Computed values

Crystal	Space group	experimental value	Theory	Remark	Result
Bi$_2$TeI	R$\bar{3}$m, rhombohedral	-	DFT-r2SCAN	-	localised surface plasmon Q factor (−ε$_1$/ε$_2$) for 633 nm light 0.00; power reflection coefficient at 633 nm 47 %; daylight transmittance at a film thickness of 10 nm 19 %
Cs$_2$Cu$_3$InS$_4$	C222, orthorhombic	-	r2SCAN+rVV10	-	enthalpy of formation -0.80 eV per atom
CsCuCdTe$_2$	I$\bar{4}$m2, tetragonal	-	r2SCAN+rVV10	-	computed band gap 1.60 eV
Pd$_2$AuH$_2$	I4/mmm, tetragonal	-	DFT-r2SCAN	-	cell volume per atom 10.5 Å³ per atom
Na2AgCd5	I4/mmm	-	isotropic Eliashberg theory in PBEsol	-	isotropic Migdal–Eliashberg critical temperature 0.5 K
LaSbO$_2$I$_2$	Cm, monoclinic	-	r2SCAN+rVV10	-	enthalpy of formation -2.03 eV per atom
KNaSe2S	P21	-	an optimally tuned hybrid (PBE-based)	-	tuned short-range exact-exchange admixture 34.5 %; quadratic spread of the Wannier function used to tune the functional 4.29 Å²
perovskite sodium antimonate	-	-	DFT-r2SCAN	-	shear elastic modulus 107 GPa; Young's modulus of elasticity 259 GPa
Cs2O2	Immm	highest zone-centre phonon 742 cm⁻¹ (by Raman scattering)	DFT-r2SCAN	without LO-TO splitting	ω$_{max}$(Γ) 822 cm^-1
STO (SrTiO$_3$)	R$\bar{3}$c, rhombohedral	SrTiO3 (perovskite, Pm-3m): formation enthalpy -1653 kJ/mol (galvanic cell measurements)	DFT-HSE06	-	enthalpy of formation -3.27 eV per atom
alpha-vanadium(V) oxide	-	electronic permittivity 4	DFT-r2SCAN	-	clamped-ion permittivity ε$_∞$ computed with the r2SCAN functional 5.26
Ca$_2$Rh$_5$B$_4$	Fmmm, orthorhombic	-	DFT-r2SCAN	-	density 7.08 g/cm3; energy relative to competing phases 4 meV/atom; crystal binding energy relative to isolated atoms 5.80 eV per atom; density of states at the Fermi energy 0.38 per eV per atom